Simulation summary

crystal	space group	system	functional	result	measured
Ta3Te4	P63/m	-	r2SCAN+rVV10	plasma frequency along a 0.63 eV; plasma frequency along b 0.63 eV; plasma frequency along c 3.22 eV; highest plasma frequency 3.22 eV; ratio of the highest to the middle plasma frequency 5.1	-
LaTh₂CuAs₄	I4̄2d	-	DFT-r2SCAN	volume 24.0 Å³ per atom	-
ZnAl	I41md	-	DFT-r2SCAN	width of the hyperbolic range of photon energy 0.00 eV; chroma C* 6; lightness L* 91; redness a* -3; yellowness b* -4; least plasma energy over polarisations 7.96 eV	-
CuAu₂TaTe₂Se₂	Cmm2	temperature: 300	Boltzmann equation in PET-MAD, on a structure that the potential relaxed and DFT didn't	share of the lattice thermal conductivity that is tunnelling between modes at 300 K by the Boltzmann equation in a learned potential 3.42 %; share of the heat-carrying phonons' scattering that is by four-phonon collisions at 300 K by the Boltzmann equation in a learned potential 17.5 %; free path beyond which half of the heat is carried at 300 K by the Boltzmann equation in a learned potential 90.5 nm; lattice thermal conductivity along a at 300 K by the Boltzmann equation in a learned potential 1.67 W/(m K); lattice thermal conductivity along b at 300 K by the Boltzmann equation in a learned potential 1.55 W/(m K); lattice thermal conductivity along c at 300 K by the Boltzmann equation in a learned potential 1.46 W/(m K)	-
MgInAlTe₄	I4̄	-	r2SCAN+rVV10	density 4.79 g/cm³; energy above competing phases -2 meV/atom; cohesive energy 3.25 eV/atom	-
strontium zincate (SrZnO₂)	Pnma	temperature: 300	DFT-r2SCAN	lattice thermal conductivity in its best direction at 300 K by the Boltzmann equation in r2SCAN 6.38 W/(m K); mean lattice thermal conductivity with one isotope of each element at 300 K by the Boltzmann equation in r2SCAN 5.23 W/(m K); share of the heat-carrying phonons' scattering that is by four-phonon collisions at 300 K by the Boltzmann equation in r2SCAN 5.9 %; free path beyond which half of the heat is carried at 300 K by the Boltzmann equation in r2SCAN 24.9 nm; lattice thermal conductivity along a at 300 K by the Boltzmann equation in r2SCAN 5.22 W/(m K); lattice thermal conductivity along b at 300 K by the Boltzmann equation in r2SCAN 6.38 W/(m K)	-
MgCd₂As₂	I4₁/acd	temperature: 300	Boltzmann equation in r2SCAN	mean lattice thermal conductivity at 300 K by the Boltzmann equation in r2SCAN 0.75 W/(m K); lattice thermal conductivity in its worst direction at 300 K by the Boltzmann equation in r2SCAN 0.65 W/(m K); ratio of the best direction's lattice thermal conductivity to the worst's at 300 K by the Boltzmann equation in r2SCAN 1.21; mean width of the phonons, as a share of their frequency, in r2SCAN at 300 K 3.7 %; share of the lattice thermal conductivity that is tunnelling between modes in r2SCAN at 300 K 33 %	-
ScPd₂Si	Cmcm	-	DFT-r2SCAN	density 7.47 g/cm³; energy above competing phases 12 meV/atom; cohesive energy 5.16 eV/atom; states at Fermi level 0.39 per eV per atom	-
nickel(II) dichromate (NiCr₂O₇)	I4₁/a	-	r2SCAN+U	volume 17.7 Å³ per atom	-
NaTl-type LiZn	Fd-3m	-	DFT-r2SCAN	density 4.24 g/cm³; energy above competing phases -21 meV/atom; cohesive energy 1.73 eV/atom; states at Fermi level 0.29 per eV per atom	-
BaMg₂Ag₄	I4/mmm	-	DFT-r2SCAN	density 6.53 g/cm³; energy above competing phases 38 meV/atom; cohesive energy 2.63 eV/atom; states at Fermi level 0.32 per eV per atom	-
Mg₂SiB₂	P6̄m2	-	DFT-r2SCAN	width of the hyperbolic range of photon energy 0.36 eV; chroma C* 13; lightness L* 85; redness a* 2; yellowness b* 13; least plasma energy over polarisations 2.98 eV	-
ThO2	Fm-3m	-	r2SCAN+U	energy of formation -4.29 eV per atom	formation enthalpy = -1227 kJ/mol (298.15 K, quoted from Huber et al.)
TcBe₃	Pm3̄m	-	DFT-r2SCAN	calculated band gap 0.00 eV	-
AgCuB₂Se₄	P222₁	-	r2SCAN's bands fitted to HSE06's (with spin-orbit coupling)	band gap of the bands used, in HSE06 with spin-orbit coupling 2.40 eV	-
SnS	P213	-	G0W0 with spin-orbit coupling	calculated band gap 2.28 eV	SnS (Pnma): band gap = 1.08 eV (300 K, optical absorption)